First-principles data

Li4Co3Sn3Nb2O16 (Cm) | r2SCAN+U | calculated direct gap E_g^dir 2.47 eV
K3HfS3 (C2/m) | r2SCAN+rVV10 | calculated direct gap E_g^dir 0.73 eV
ZnPt3O6 (Cmmm) | HSE06 hybrid DFT | calculated direct gap E_g^dir 1.28 eV
wolframite-type ScNbO4 (P2/c) | HSE06 hybrid DFT | calculated direct gap E_g^dir 5.22 eV | mass density 4.83 g cm⁻³ | energy relative to competing phases -51 meV per atom [measured: optical gap 4.8 eV (from a fit with excitons, not a Tauc plot, at room temperature, by diffuse reflectance, on a powder)]
hexagonal germanium oxide | HSE06 hybrid DFT | calculated direct gap E_g^dir 5.53 eV [measured: band gap 6.6 eV (hexagonal, quartz type)]
MgZn2O3 (Cmc21) | HSE06 hybrid DFT | calculated direct gap E_g^dir 3.43 eV [measured: MgZn2O3 (alloy, P63mc): band gap 3.99 eV (film, optical transmission)]
ScInTe3 (R3m) | HSE06 hybrid DFT | calculated direct gap E_g^dir 1.30 eV | calculated SOC-corrected band gap 0.94 eV | mass density 5.28 g cm⁻³ | energy relative to competing phases 12 meV per atom
chalcopyrite LiGaTe2 (I-42d) | HSE06 hybrid DFT | calculated direct gap E_g^dir 2.56 eV [measured: band gap 2.41 eV]
Na3FeO3 (P21/c) | HSE06 hybrid DFT | calculated direct gap E_g^dir 3.85 eV
CdAl4As4S (Cm) | r2SCAN meta-GGA | calculated direct gap E_g^dir 2.24 eV
Ba3As2P (P-62m) | HSE06 hybrid DFT | calculated direct gap E_g^dir 1.14 eV
GeSiTe3 (P21/c) | HSE06 hybrid DFT | calculated direct gap E_g^dir 1.05 eV
lead zirconium oxide (R-3) | HSE06+D3 | calculated direct gap E_g^dir 4.62 eV | mass density 7.15 g cm⁻³ | energy relative to competing phases 91 meV per atom [measured: PbZrO3 (Pbam): density 8.3 g/cm³]
SrGa2As2O7 (Pnma) | HSE06 hybrid DFT | calculated direct gap E_g^dir 4.55 eV | calculated SOC-corrected band gap 4.43 eV
Sc2MoO6 (P42/mnm) | HSE06 hybrid DFT | calculated direct gap E_g^dir 3.08 eV
PdSeS (P212121) | HSE06 hybrid DFT | calculated direct gap E_g^dir 1.55 eV [measured: PdSeS (alloy, Pbca): band gap 0.65 eV]